{"compound": "ScNiSn", "space_group": "P-62c, hexagonal", "method": "r2SCAN meta-GGA", "elastic shear modulus [GPa]": 61, "tensile modulus [GPa]": 155}
{"compound": "chalcopyrite ZnGeSb2(101) surface", "method": "r2SCAN meta-GGA", "surface formation energy [J/m²]": 0.62}
{"compound": "Sc2In4O9", "space_group": "P-3c1, trigonal", "method": "r2SCAN+U", "compression modulus [GPa]": 181}
{"compound": "Y4Zn3Al", "space_group": "Pmmm, orthorhombic", "method": "r2SCAN meta-GGA", "enthalpy of formation [eV per atom]": -0.40}
{"compound": "Sr3GeO5", "space_group": "I4cm", "method": "derived from HSE06, and from the study of self-trapping (r2SCAN, with the carrier's self-interaction removed), with any spin-orbit correction", "calculated self-trapped electron level above the VBM (any SOC correction included in the gap) [eV]": 1.79}
{"compound": "AgAl3As2Te2", "space_group": "P-4m2, tetragonal", "method": "HSE06 with spin-orbit coupling where it matters, averaged at 300 K, over all directions", "average hole effective mass (HSE06) [m_0]": 0.66}
{"compound": "β-GaSe", "space_group": "P63/mmc", "measured": "density = 5.03 g/cm³ (hexagonal)", "method": "r2SCAN+rVV10", "density [g/cm^3]": 5.02, "ΔE vs. competing phases [meV/atom]": -90, "cohesive energy (E_coh) [eV per atom]": 3.54}
{"compound": "Cu4Al3Sb(SO4)8", "space_group": "C2/m", "system": "(100) surface", "method": "r2SCAN meta-GGA", "remark": "perhaps lowered by a distortion", "surface formation energy [J/m²]": 0.24}
{"compound": "Na12Co4TaO4(CO3)4(PO4)3", "space_group": "P1, triclinic", "method": "r2SCAN+U", "density [g/cm^3]": 3.45, "ΔE vs. competing phases [meV/atom]": 24}
{"compound": "NdCrO4", "space_group": "I41/amd", "measured": "volume = 14.26 Å³/atom (diffraction)", "method": "r2SCAN meta-GGA", "mean atomic volume [Å³ per atom]": 14.3}
{"compound": "UCoGa5(112) surface", "space_group": "P4/mmm, tetragonal", "system": "slab: large", "method": "RPBE", "adsorption energy of atomic hydrogen at the GGA-RPBE level [eV]": -0.13, "adsorption energy of atomic nitrogen at the GGA-RPBE level [eV]": -0.97, "hydrogen adsorption energy minus nitrogen adsorption energy calculated with the RPBE functional [eV]": 0.85}
{"compound": "V3MoO6", "space_group": "R3, rhombohedral", "system": "neutral oxygen vacancy defect, at the O-rich extreme", "method": "r2SCAN meta-GGA", "defect formation enthalpy ΔHf [eV]": 5.58}
{"compound": "CsNa2AuS2", "space_group": "Pnnm, orthorhombic", "system": "praseodymium at the sodium position", "method": "the study of a defect in HSE06 (with r2SCAN+rVV10's lattice and size correction)", "depth of the defect donor level from the conduction band edge (HSE06 hybrid functional) [eV]": 0.61, "HSE06 trap depth of the deepest defect level, relative to the nearest band edge [eV]": 1.05}
{"compound": "Li2SrGeSe4", "space_group": "I-42m", "method": "the study of doping limits (r2SCAN, against HSE06's band edges)", "n-type doping limit (E_CBM − EF) [eV]": 0.39}
{"compound": "Th2HTe3", "space_group": "Pnma, orthorhombic", "method": "r2SCAN meta-GGA", "mean atomic volume [Å³ per atom]": 27.0}
{"compound": "Hg2InBr(021) surface", "space_group": "Cmcm, orthorhombic", "method": "r2SCAN+rVV10", "surface formation energy [J/m²]": 0.32}
{"compound": "Zr5Ge3(11-22) surface", "space_group": "P63/mcm, hexagonal", "method": "r2SCAN meta-GGA", "surface formation energy [J/m²]": 1.81}
{"compound": "Mg3BN3", "space_group": "P63/mmc", "system": "face: (0 0 1)", "method": "r2SCAN meta-GGA", "γ_(001) for the most stable termination [J/m²]": 1.61, "work function Φ of the (001) surface (lowest-energy termination) [eV]": 3.65}
{"compound": "CuV16Si7O56", "space_group": "R-3, rhombohedral", "method": "r2SCAN meta-GGA", "remark": "the magnetic order is undecided", "net magnetic moment μ [Bohr magnetons per atom]": 0.01}
{"compound": "Ba3Y4O9(02-27) surface", "space_group": "R32, rhombohedral", "method": "r2SCAN+rVV10", "surface formation energy [J/m²]": 1.09}
{"compound": "rhombohedral germanium selenide(01-12) surface", "method": "r2SCAN+D4", "surface formation energy [J/m²]": 0.32}
{"compound": "Ca2VO3", "space_group": "P-3m1", "method": "r2SCAN+U", "density [g/cm^3]": 4.03, "ΔE vs. competing phases [meV/atom]": 27}
{"compound": "Rh6AgIn5", "space_group": "Cmmm, orthorhombic", "method": "r2SCAN meta-GGA", "net magnetic moment μ [Bohr magnetons per atom]": 0.00}
{"compound": "scheelite-type PbWO4", "space_group": "I41/a", "method": "r2SCAN meta-GGA", "net magnetic moment μ [Bohr magnetons per atom]": 0.00}